Computed values

At the MS-PBEl level, monoclinic Cd2Pb3S5 (C2/m) (remark: doubtful: it includes the strain energy of another functional's geometry) shows a formation energy of -0.43 eV per atom. According to N12, a sheet of SnAsSe3 (R3m) (1 layer) (remark: doubtful: it includes the strain energy of another functional's geometry) has a formation energy of -0.18 eV per atom. According to HSE06, a Te_{Se} center (next to 1 Ag) in monoclinic AgCaLaSe3 (P21/m) (1 in 12) has a calculated widest gap near the Fermi level of 1.692 eV and a calculated gap between filled and empty levels of 1.692 eV. At the HSE06 level, a K_{Cs} center in triclinic CsF7HI (P-1) (1 in 4) shows a lattice constant a of 5.536 Å, a lattice constant b of 8.340 Å, a lattice constant c of 8.702 Å, a mean distance from the doped site to its 16 nearest neighbours of 3.258 Å and a change in volume per atom of -2.505 %. At the PBEsol level, a V_{C}^{0} center in hexagonal AuC2Hf4S (P-6m2) (32-atom cell, from the pure elements) shows a formation energy of 2.88 eV. According to r2SCAN, a Mo_{Na}^{0} center (site 2 of 2) in triclinic MoNaO2 (P-1) (32-atom cell) has a mean outward shift of the defect site's first shell of neighbours of -0.058 Å and a largest shift of a host atom of 0.274 Å. At the r2SCAN level, a (11-20)-oriented surface of trigonal P2SrZn2 (P-3m1) (4.0 Å film) shows a calculated band gap of 1.86 eV. Experimentally, P2SrZn2 (P-3m1) has an optical gap of 1.7 eV (an indirect gap, at an unstated temperature, from a diffuse-reflectance Tauc plot, on a powder). At the PET-OMAD-S+D3(BJ) (machine-learned potential) level, ZnTe (P-1) shows a volume of 32.2 Å³ per atom. When ZnTe (F-43m) is measured, the volume is 28.08 Å³/atom (diffraction). According to PBEsol, a V_{Hf}^{0} center in rhombohedral ordered Hf0.5Ti0.5N (R-3m) (28-atom cell, from the pure elements) has a formation energy of 2.46 eV. At the WC level, a (11-20)-oriented surface of trigonal CrF6Tl2 (P-3m1) (8.7 Å film) shows a work function of 5.89 eV. According to mBEEF, a (010)-oriented surface of orthorhombic AgO8ScTe2 (Cmmm) (3.6 Å film) has an electron affinity of 5.61 eV. According to r²SCAN+D3(BJ)-ATM, an In_{W} center (site 1 of 2) in orthorhombic MoS8SnW2 (Pmm2) (1 in 4) has a density of states within about 0.4 eV of the Fermi level of 0.381 states/eV per atom. According to GW (G0W0@r²SCAN), an Ag_{Cu} center in tetragonal CuInTe2 (I-42d) (1 in 8) has a calculated widest gap near the Fermi level of 0.550 eV and a calculated gap between filled and empty levels of 0.550 eV. Experiment gives undoped CuInTe2 (I-42d) a band gap of 0.95 eV. At the MACE-MPA-0 (machine-learned potential) level, tetragonal Al4As2PSb (I-42m) shows an elastic constant C44 of 48.90 GPa, a Poisson's ratio (Hill average) of 0.298, a Vickers hardness (empirical estimate) of 5.419 GPa, a longitudinal speed of sound in a polycrystal of 5.920 km/s, a transverse speed of sound in a polycrystal of 3.174 km/s and an elastic Debye temperature of 366.3 K. At the r²SCAN+rVV10 level, a (010)-oriented surface of orthorhombic NiPd2 (Immm) (9.2 Å film) (remark: doubtful: it includes the strain energy of another functional's geometry) shows a surface energy of 2.23 J/m². At the PBEsol level, Heusler Co2GeTi shows a calculated band gap of 0.00 eV.